| Crystal | Space group | Case | Theory | Refractive index n at 589 nm with electron-hole interaction | experiment |
|---|---|---|---|---|---|
| Sr<sub>3</sub>Sc<sub>2</sub>O<sub>5</sub>Se | P4/mmm, tetragonal | - | HSE06+BSE | 2.228 | - |
| calcium yttrium tin oxide CaY<sub>2</sub>SnO<sub>6</sub> | R3, rhombohedral | +4.5% biaxial strain in (10-10), no Poisson relaxation | G0W0+BSE | 2.071 | - |
| CdCN<sub>2</sub> (cadmium cyanamide) | C2/m, monoclinic | - | HSE06+BSE | 2.156 | - |
| gallium aluminum nitride GaAl<sub>2</sub>N<sub>3</sub> | Imm2, orthorhombic | 10 GPa | HSE06+BSE | 2.257 | GaAl2N3 (alloy, P63mc): refractive index = 2.176 (film, in the basal plane, prism coupling at 632.8 nm) |
| yttrium lutetium aluminum oxide Y<sub>2</sub>LuAlO<sub>6</sub> | R-3, rhombohedral | - | HSE06+BSE | 2.084 | - |
| CaAl<sub>2</sub>O<sub>4</sub> (monocalcium aluminate) | P2<sub>1</sub>/m, monoclinic | +2.4% uniaxial deformation along [100], cell otherwise fixed | HSE06+BSE | 1.850 | unstrained CaAl2O4 (P21/c): refractive index = 1.643 (at 589 nm, single value) |
| K2LiAlH6 | Fm-3m | at 3 GPa | QSGW+BSE | 1.837 | - |
| indium magnesium fluoride InMgF<sub>3</sub> | Pm-3m, cubic | - | G0W0+BSE | 1.933 | - |
| gallium aluminum nitride GaAl<sub>4</sub>N<sub>5</sub> | I4/m, tetragonal | 4 GPa | HSE06+BSE | 2.329 | - |
| beryllium zinc telluride BeZnTe<sub>2</sub> | P-4m2, tetragonal | uniaxial [001] strain of +1.5% | HSE06+BSE | 3.167 | - |
| SrCa2O3 | P-3m1 | at 4 GPa | HSE06+BSE | 2.028 | - |
| magnesium zinc oxide Mg<sub>4</sub>ZnO<sub>5</sub> | I4/mmm, tetragonal | - | HSE06+BSE | 1.896 | - |
| BeGa<sub>2</sub>SiN<sub>4</sub> | I-42m, tetragonal | - | HSE06+BSE | 2.289 | - |
| MgBr<sub>2</sub> (magnesium bromide) | R-3m, rhombohedral | in the MgCl<sub>2</sub> lattice | HSE06+BSE | 2.155 | - |
| calcium zinc oxide Ca<sub>3</sub>ZnO<sub>4</sub> | Cmmm, orthorhombic | - | HSE06+BSE | 2.099 | - |
| Mg<sub>2</sub>GeO<sub>4</sub> (magnesium orthogermanate) | Imma, orthorhombic | in the Mg<sub>2</sub>ZrO<sub>4</sub> lattice | HSE06+BSE | 1.935 | unstrained Mg2GeO4 (Fd-3m): refractive index = 1.769 (powder, at 589 nm, grain immersion in white light) |
| rocksalt zinc oxide | - | - | HSE06+BSE | 2.212 | ZnO (P63mc): refractive index = 2.1 (at 550 nm, transparent contact layer material) |
| barium lead zirconium oxide BaPbZr<sub>2</sub>O<sub>6</sub> | Imm2, orthorhombic | - | HSE06+BSE | 2.405 | - |
| Li<sub>6</sub>TePo<sub>2</sub> | Immm, orthorhombic | - | HSE06+BSE | 2.745 | - |
| LiHfIrSn | F-43m | - | HSE06+BSE | 4.653 | - |
| magnesium zinc oxide Mg<sub>3</sub>ZnO<sub>4</sub> | Cmmm, orthorhombic | biaxially strained by +2.4% in the (001) plane | HSE06+BSE | 1.923 | - |
| Ba<sub>2</sub>H<sub>3</sub>Br | P-3m1, trigonal | +1.5% shear, axes [11-20] and [1-100] | G0W0+BSE | 2.172 | - |
| magnesium cadmium zinc oxide Mg<sub>2</sub>CdZn<sub>3</sub>O<sub>6</sub> | P3m1, trigonal | - | HSE06+BSE | 2.116 | - |
| pyrochlore lutetium titanate | Fd-3m, cubic | 6 GPa | HSE06+BSE | 2.424 | - |